Computed values

When WMo₃ [No. 65] is calculated with GAM, the DOS near EF (about ±0.2 eV) is 0.542 states/eV per atom, the average Fermi velocity is 6.820 10⁵ m/s, the direction-averaged Drude plasma frequency is 7.385 eV and the ρ0λ averaged over transport directions is 7.487 10⁻¹⁶ Ω m².
We ran DFT (r2SCAN) on Ru₂GaP [No. 123] (in the Ru₂AlP lattice) and found that its product of resistivity and electron mean free path in the ab plane is 10.97 10⁻¹⁶ Ω m² and its c-axis resistivity scaling figure of merit (ρ0λ) is 17.56 10⁻¹⁶ Ω m².
We ran DFT (r2SCAN) on MgZn₂CdS₂Se₂ [No. 6] and found that its average volume per atom is 23.3 Å³/atom.
We ran rVV10 on TaNbO₂Br₄I₂ [No. 8] (+1.6% [001] uniaxial strain) and found that its average volume per atom is 28.2 Å³/atom.
We ran MACE-MPA-0 (machine-learned potential) on Hf₃Si₅ [No. 189] (remark: without LO-TO splitting) and found that its ω_max(Γ) is 373 cm^-1.
When Cd₇S₂Se₂Te₃ [No. 160] is calculated with HISS+SOC, the calculated minimum direct band gap is 0.831 eV.
We ran DFT (r2SCAN) on Al3B2N5 [R3m] and found that its lowest Γ-point phonon frequency excluding acoustic modes (imaginary reported as negative) is 139.0 cm^-1.
We ran PET-OMat-S (machine-learned potential) on Mg₂AuGa₃ [No. 25] (remark: doubtful: it relaxed to a cell whose proportions differ from the given one's by over 8%) and found that its lowest Γ-point phonon frequency excluding acoustic modes (imaginary reported as negative) is 38.73 cm^-1.
We ran DFT (PBEsol) on Zn₃IrSn₈ [No. 221] and found that its lowest Γ-point phonon frequency excluding acoustic modes (imaginary reported as negative) is 49.48 cm^-1.
We ran rVV10 on Al2Te5 [Cmc21] (+1% biaxial strain in the (001) plane) (remark: without LO-TO splitting) and found that its ω_max(Γ) is 355 cm^-1.
When Cu₃Ir₄Sn₂ [No. 164] is calculated with DFT (PBEsol), the elastic constant C33 is 309.1 GPa, the elastic constant C44 is 39.07 GPa, the Voigt-Reuss-Hill Poisson ratio ν_VRH is 0.417, the longitudinal wave speed cL in a polycrystal is 4.247 km/s, the transverse elastic wave velocity in the polycrystal is 1.604 km/s and the Debye temperature from elastic constants is 222.2 K.
When HfMnAu₄ [No. 12] (applied [010]–[100] shear of +3%) is calculated with DFT (r2SCAN) (remark: without LO-TO splitting), the ω_max(Γ) is 187 cm^-1.
We ran DFT (r2SCAN) on BeZnSn2As4 [I-42m] and found that its directionally averaged hole effective mass (harmonic mean) is 0.115 m_0.
When Cs₂SrH₄ [No. 139] (in the Cs₂CaH₄ lattice) is calculated with WC, the calculated electronic band gap is 2.54 eV.
In experiments on Ag3AuSe2 (I4132), the volume is 20.52 Å³/atom (diffraction). When Ag3AuSe2 [R-3c] is calculated with DFT (PBEsol), the average volume per atom is 20.8 Å³/atom.
When Mg₆Ga₃SiGe₂ [No. 5] is calculated with DFT (PBEsol), the density ρ is 3.764 g/cc, the mean nearest-neighbor separation is 2.607 Å, the length of lattice vector a is 8.888 Å, the unit-cell parameter b is 9.634 Å, the lattice parameter c is 5.675 Å and the ∠(a, c) of the conventional cell is 106.4 deg.
We ran hybrid DFT (HSE06) on Mg2ScPt3 [P4/mmm] and found that its average volume per atom is 16.3 Å³/atom.
We ran PET-OMat-S (machine-learned potential) on SrRu₂As₂ [No. 139] and found that its lowest Γ-point phonon frequency excluding acoustic modes (imaginary reported as negative) is 88.77 cm^-1.
When Sn4Se5 [I4/m] is calculated with DFT (r2SCAN), the elastic constant C33 is 87.86 GPa, the elastic constant C44 is 13.60 GPa, the Voigt-Reuss-Hill Poisson ratio ν_VRH is 0.315, the longitudinal wave speed cL in a polycrystal is 3.453 km/s, the transverse elastic wave velocity in the polycrystal is 1.796 km/s and the Debye temperature from elastic constants is 198.1 K.
We ran PET-OMat-S (machine-learned potential) on Sc2NbGaC [P4/mmm] and found that its Voigt–Reuss–Hill shear modulus is 78.74 GPa, its Young's modulus (Voigt–Reuss–Hill average) is 193.8 GPa, its elastic constant C11 is 224.9 GPa, its elastic constant C12 is 39.40 GPa, its elastic constant C13 is 61.74 GPa and its elastic constant C33 is 324.9 GPa.
We ran MACE-MPA-0 (machine-learned potential) on CaNbSbO6 [Cm] and found that its average volume per atom is 14.5 Å³/atom.
When Be₂CdZnTe₄ [No. 156] is calculated with DFT (PBEsol), the formation energy from the elements is -0.30 eV atom⁻¹.
We ran DFT (r2SCAN) on Y₂C electride [No. 166] and found that its DOS near EF (about ±0.2 eV) is 0.779 states/eV per atom and its average Fermi velocity is 2.345 10⁵ m/s.
When Na₂ScCl₅ [No. 123] is calculated with SCAN+rVV10, the average volume per atom is 28.4 Å³/atom.
We ran HSE06+D3 on Na₂ZrCl₆ [No. 148] and found that its calculated electronic band gap is 5.05 eV.
We ran PET-OMAD-S (machine-learned potential) on MgAgZn₂Se₄ [No. 121] and found that its K0 is 56 GPa.
We ran PET-OMat-S (machine-learned potential) on ScZrRuRh [No. 216] and found that its formation energy from the elements is -0.79 eV atom⁻¹.
We ran hybrid DFT (HSE06) on InAl₅N₄As₂ [No. 146] (under biaxial strain of +2.4% in the (0001) plane, other dimensions fixed) and found that its calculated electronic band gap is 1.45 eV.
When Lu₂CuO₄ [No. 64] is calculated with DFT (r2SCAN), the average volume per atom is 11.7 Å³/atom.
We ran PET-OMat-S (machine-learned potential) on GaAl₅N₃As₃ [No. 156] and found that its formation energy from the elements is -0.52 eV atom⁻¹.
We ran DFT (PBEsol) on MgZnSe₂ [No. 31] and found that its static εr is 13.4.
We ran PET-OMAD-S (machine-learned potential) on ScHf₂Cu₃ [No. 123] and found that its formation energy from the elements is -0.16 eV atom⁻¹.